Simulation summary

Q: What does PBEsol give for O replacing N in Mo1 N2 Ti1 (space group P-6m2, #187) (1 out of 18)?
A: The length of lattice vector a is 2.873 Å, the cell length c is 5.348 Å, the average nearest-neighbor distance at the 6-coordinate dopant site is 2.179 Å and the lattice volume change on a per-atom basis is 0.335 %.

Q: What does r2SCAN give for Cd1 Mg2 Te5 Zn2 (space group Imm2, #44)?
A: The length of lattice vector a is 4.468 Å, the unit-cell parameter b is 4.473 Å, the cell length c is 31.92 Å, the ρ<sub>calc</sub> is 4.840 g/cm³, the mean distance to the closest neighbouring atom is 2.732 Å and the shortest interatomic distance is 2.671 Å.

Task: estimate the PBE result for Sn replacing As in pyrite-type PdAs<sub>2</sub> (1 out of 16).
Answer: length of lattice vector a 6.112 Å, average nearest-neighbor distance at the 4-coordinate dopant site 2.639 Å and lattice volume change on a per-atom basis 1.785 %

Task: estimate the PBEsol result for Bi replacing Zn (6-fold site) in O8 Sn3 Zn2 (space group P6<sub>3</sub>mc, #186) (1 out of 4).
Answer: length of lattice vector a 6.330 Å, cell length c 10.18 Å, average nearest-neighbor distance at the 6-coordinate dopant site 2.413 Å and lattice volume change on a per-atom basis 11.59 %

Q: What does r2SCAN give for Si1 Sn1 (space group Pmma, #51)?
A: The length of lattice vector a is 4.182 Å, the unit-cell parameter b is 4.256 Å, the cell length c is 6.054 Å, the ρ<sub>calc</sub> is 4.524 g/cm³, the mean distance to the closest neighbouring atom is 2.521 Å and the shortest distance between non-H atoms is 2.441 Å.

Q: What does PBE+D3(BJ) give for Br substituting for S (site 3 of 4) in Sn2S2SeTe (space group P3m1) (1 in 12)?
A: The length of lattice vector a is 3.829 Å, the cell length c is 24.22 Å, the average nearest-neighbor distance at the 3-coordinate dopant site is 2.918 Å and the lattice volume change on a per-atom basis is 2.057 %.

Q: What does PBEsol give for Ge1 O4 Ti1 (space group Cmmm, #65)?
A: The length of lattice vector a is 6.429 Å, the unit-cell parameter b is 6.404 Å, the cell length c is 2.894 Å, the ρ<sub>calc</sub> is 5.143 g/cm³, the mean distance to the closest neighbouring atom is 1.912 Å and the average distance from Ge to its 6 nearest neighbors is 1.907 Å.

Q: What does PBEsol give for Al2 C4 Nb3 Ti3 (space group P3m1, #156)?
A: The length of lattice vector a is 3.076 Å and the cell length c is 18.65 Å.

Task: estimate the PBE result for Cu1 In1 S1 Se1 (space group R3m, #160).
Answer: length of lattice vector a 4.017 Å, cell length c 20.11 Å, ρ<sub>calc</sub> 5.131 g/cm³, mean distance to the closest neighbouring atom 2.443 Å and shortest interatomic distance 2.338 Å

Q: What does rev-vdW-DF2 give for Ge1 Sb2 Te4 (space group R3m, #160)?
A: The length of lattice vector a is 4.275 Å, the cell length c is 41.36 Å, the ρ<sub>calc</sub> is 6.289 g/cm³, the mean distance to the closest neighbouring atom is 2.984 Å and the average interlayer distance d is 13.79 Å.
Measurements on Ge1 Sb2 Te4 (stable, layered, R-3m) find a density of 6.467 g/cm³ (calculated from lattice parameters).

Task: estimate the PBEsol result for W substituting for Mo (site 2 of 2) in delta-MoN (space group P63mc) (4.17% W).
Answer: length of lattice vector a 5.686 Å, cell length c 5.626 Å, average nearest-neighbor distance at the 6-coordinate dopant site 2.150 Å and lattice volume change on a per-atom basis 0.001 %

Task: estimate the PBEsol result for Co1 Rh1 (space group R-3m, #166).
Answer: length of lattice vector a 2.601 Å, cell length c 24.93 Å, ρ<sub>calc</sub> 11.04 g/cm³, mean distance to the closest neighbouring atom 2.495 Å and shortest interatomic distance 2.420 Å

Q: What does PBEsol give for As replacing S in Al2 C1 S1 (space group R3m, #160) (doped with 25% arsenic)?
A: The length of lattice vector a is 3.456 Å, the cell length c is 18.26 Å, the average nearest-neighbor distance at the 4-coordinate dopant site is 2.391 Å and the lattice volume change on a per-atom basis is 2.314 %.

Task: estimate the rev-vdW-DF2 result for Ge2 S5 Sc2 (space group P-3m1, #164).
Answer: length of lattice vector a 3.761 Å and cell length c 15.18 Å

Task: estimate the PBEsol result for a two-dimensional (2D) nanosheet of Mo1 S4 W1.
Answer: length of lattice vector a 3.144 Å, unit-cell parameter b 5.446 Å, mean distance to the closest neighbouring atom 2.393 Å, thickness d from the bottommost to the topmost atom 3.124 Å and average distance from Mo to its 6 nearest neighbors 2.395 Å

Task: estimate the PBEsol result for HfMo2 (space group Fd-3m).
Answer: length of lattice vector a 7.489 Å
Experimentally, HfMo2 (Fd-3m) has a = 7.555 Å (η, MgCu2 type).

Q: What does PBEsol give for Ge1 O2 Si1 Sr6 (space group Imm2, #44)?
A: The length of lattice vector a is 7.060 Å, the unit-cell parameter b is 10.00 Å and the cell length c is 7.098 Å.

Q: What does rev-vdW-DF2 give for orthorhombic GeS?
A: The length of lattice vector a is 10.57 Å, the unit-cell parameter b is 3.684 Å and the cell length c is 4.280 Å.
In the lab, it shows a = 10.481, b = 3.646, c = 4.299 Å (diffraction, on the paper's own axes).

Task: estimate the PBEsol result for Mg1 O4 Zn3 (space group Pm-3m, #221).
Answer: length of lattice vector a 4.260 Å

Task: estimate the PBE result for Al2 As1 Ga1 N2 (space group P2<sub>1</sub>, #4).
Answer: length of lattice vector a 5.932 Å, unit-cell parameter b 5.527 Å, cell length c 5.940 Å, ρ<sub>calc</sub> 4.431 g/cm³, mean distance to the closest neighbouring atom 2.022 Å and angle between the a and c axes of the conventional cell 119.3 degrees

Task: estimate the PBEsol result for Cd replacing In (site 1 of 2) in Ga1 In1 P2 (space group R3m, #160) (1 out of 8).
Answer: length of lattice vector a 3.980 Å, cell length c 39.55 Å, average nearest-neighbor distance at the 4-coordinate dopant site 2.489 Å and lattice volume change on a per-atom basis -0.400 %

Q: What does PBE give for a substitutional Sb impurity in S (space group P3<sub>2</sub>21, #154) (1 out of 27) (remark: doubtful)?
A: The length of lattice vector a is 5.160 Å and the lattice volume change on a per-atom basis is 2.758 %.

Task: estimate the PBEsol result for Ga replacing Zn (site 4 of 5) in Mg1 O6 Zn5 (space group P3m1, #156) (doped with 20% gallium).
Answer: length of lattice vector a 3.271 Å, cell length c 15.72 Å, average nearest-neighbor distance at the 4-coordinate dopant site 1.971 Å and lattice volume change on a per-atom basis 2.316 %

Task: estimate the r2SCAN result for In replacing Be in Be1 O4 Te1 (space group I-4, #82) (1 out of 5).
Answer: length of lattice vector a 5.086 Å, cell length c 7.441 Å, average nearest-neighbor distance at the 4-coordinate dopant site 2.056 Å and lattice volume change on a per-atom basis 8.392 %